| Compound | Symmetry | System | Theory | Result | measured |
|---|---|---|---|---|---|
| ZrTiVN3 | P3m1 | +2.4% biaxial strain in the (0001) plane | r²SCAN | density of states within about 0.2 eV of the Fermi level 0.532 states/eV per atom; energy relative to the unstrained cell 15.41 meV/atom; mean in-plane stress, positive in tension 9.709 GPa | - |
| downeyite (selenious anhydride) | - | sheared by +6.75% between the [110] and [001] axes | B3LYP | calculated band gap 5.33 eV | - |
| Ba2CoOsO6 | #123 | ordered P4/mmm structure with 33% unlike-atom pairs | PET-OMat-S (machine-learned potential) | volume 13.7 Å³/atom | - |
| dialuminum triselenide | #109 | - | GGA-PBEsol | volume 27.2 Å³/atom | Al2Se3 (Cc): volume 24.63 Å³/atom (diffraction) |
| ScCr4C4 | I4/m | on the lattice of YCr4C4 | vdW-DF2 | density of states within about 0.2 eV of the Fermi level 0.875 states/eV per atom | - |
| C32H34N2O2S2 | P-1 | - | HSE06+D3(BJ) | calculated smallest direct gap 1.555 eV | - |
| Ag2MoBr6 | #148 | uniaxial [11-20] strain of +0.5% | r²SCAN+rVV10 | net moment 0.22 μB/atom | - |
| SrY3Mg4 | #123 | - | GGA-PBEsol | lowest optical phonon at the zone centre (negative if imaginary) 45.21 cm⁻¹ | - |
| HRhS2 | #31 | under biaxial strain of +1.6% in the (010) plane, other dimensions fixed | r²SCAN+rVV10 | energy relative to the unstrained cell 4.848 meV/atom; mean in-plane stress, positive in tension 3.144 GPa | - |
| ScAlSi2 | #164 | in the LaAlSi2 lattice | HSE | calculated band gap 0.00 eV | - |
| strontium astatide | #164 | - | HSE06+D3 | calculated smallest direct gap 3.785 eV; shear modulus (Hill average) 4.65 GPa; Young's modulus (Hill average) 11.84 GPa; elastic constant C11 21.43 GPa; elastic constant C12 5.88 GPa; elastic constant C13 4.68 GPa | - |
| cobalt digermanide | #136 | +2% (001) biaxial strain | r²SCAN+SOC | density of states within about 0.2 eV of the Fermi level 0.499 states/eV per atom | - |